With LDA, we obtain for a 2D sheet of Nb2Se3Te (+1% in-plane biaxial strain) (remark: doubtful) an electron work function of 5.69 eV.
With WC, we obtain for Sn2BiTaO6 (Fm-3m) (remark: doubtful: it includes the strain energy of another functional's geometry) an E_f of -1.51 eV/atom.
With r²SCAN, we obtain for yttrium monoaluminate (R-3c) a volume of 10.1 A^3/atom. In the lab, YAlO3 (P63/mmc) shows a volume of 12.34 Å³/atom (diffraction).
With r²SCAN, we obtain for MgZnHf2O6 (R3) ((0001)-plane biaxial strain: -1.6%) a volume of 11.2 A^3/atom.
With PBEsol, we obtain for sodium tetrachloroindate (R-3m) (at 1.5 GPa) a theoretical band-gap energy of 1.86 eV.
With GFN1-xTB (tight binding), we obtain for SnGe3Si8 (P3m1) (under uniaxial strain of +2% in the [0001] direction) a total energy per atom referenced to zero strain of 3.305 meV atom⁻¹ and a uniaxial normal stress (compression negative) of 2.277 GPa.
Calculations on GeSi13 (R3m) with rev-vdW-DF2 (remark: doubtful: it includes the strain energy of another functional's geometry) yield an E_f of 0.01 eV/atom.
Calculations on La2MnAlO6 (P4/mmm) (at 12 GPa) with PBE yield a (V − V0)/V0 of -5.603 %.
Calculations on lithium calcium germanate (I-42m) with PBE (remark: doubtful) yield a mh* (harmonic average over directions) of 2.888 m_0.
Calculations on L12 Fe3Pd (Pm-3m) with r²SCAN+rVV10 yield an electronic DOS in a window of about ±0.2 eV centered on the Fermi energy of 0.957 states/eV per atom, a spin polarisation of the electronic states near the Fermi level of -74.25 % and a largest single-site spin moment (m_max) of 2.958 μ_B.
Calculations on a 2D sheet of MoReS2Se2 with PBEsol yield an electron work function of 4.37 eV.
Calculations on TlGa2P3 (I-4m2) with LDA yield an electron band mass of 0.04 m_0.
With PBE, we obtain for CO2 (P3221) (at 2.5 GPa) a theoretical band-gap energy of 6.17 eV.
With vdW-DF-C09, we obtain for HfF2I2 (Cmmm) a volume of 30.7 A^3/atom.
Calculations on Ni2Pd4Ge2Si (Pm) with PBE yield an average first-shell bond length around the Ni site of 2.740 Å.
With PBEsol, we obtain for BAl3C3 (P63/mmc) an electronic DOS in a window of about ±0.4 eV centered on the Fermi energy of 0.059 states/eV per atom.